First-principles data

HSE06 predicts that Si4GeSn3 (Pmm2) (at 1 GPa) has a calculated minimum direct energy gap of 0.505 eV.
r2SCAN gives tetragonal Al3N2P (I-4m2) (lattice fixed to that of Ga3N2P) a calculated minimum direct energy gap of 0.848 eV.
optB88-vdW gives tetragonal ZrMgBaSe4 (P4/nbm) (+0.8% (001) biaxial strain) a calculated minimum direct energy gap of 2.390 eV.
r2SCAN+D3(BJ)-ATM predicts that tetragonal NaN3 (sodium azide) (I4/mcm) has a calculated minimum direct energy gap of 4.142 eV.
HISS gives trigonal ZnCd2Mg3S6 (P3m1) a calculated minimum direct energy gap of 3.293 eV.
HSE06 predicts that trigonal Zn5CdTe6 (P3m1) (lattice fixed to that of MgZn5Te6) has a calculated minimum direct energy gap of 1.913 eV.
HSE06 predicts that tetragonal Cd4S2SeTe (I-4) has a calculated minimum direct energy gap of 1.638 eV.
GW (G0W0 from HSE06) predicts that tetragonal Al2CdTe4 (P-42m) has a calculated minimum direct energy gap of 2.677 eV.
r2SCAN gives MgPbSn2Te4 (P2/m) (+1.5% biaxial strain in the (001) plane) (remark: doubtful: the gap is so narrow that the bands may be crossed or inverted) a calculated minimum direct energy gap of 0.566 eV.
LDA gives orthorhombic ZnCdMg2Te4 (Amm2) a calculated minimum direct energy gap of 1.181 eV.
Measurements on AgCd2GaSe4 (Pmn21) find a band gap of 1.7 eV (293 K, optical absorption edge). HSE06 gives AgCd2GaSe4 (I-4) a calculated minimum direct energy gap of 1.281 eV.
HSE06 gives Ca3STe2 (I4/mmm) a calculated minimum direct energy gap of 2.608 eV and a harmonic mean of the directional hole effective masses of 0.352 m₀.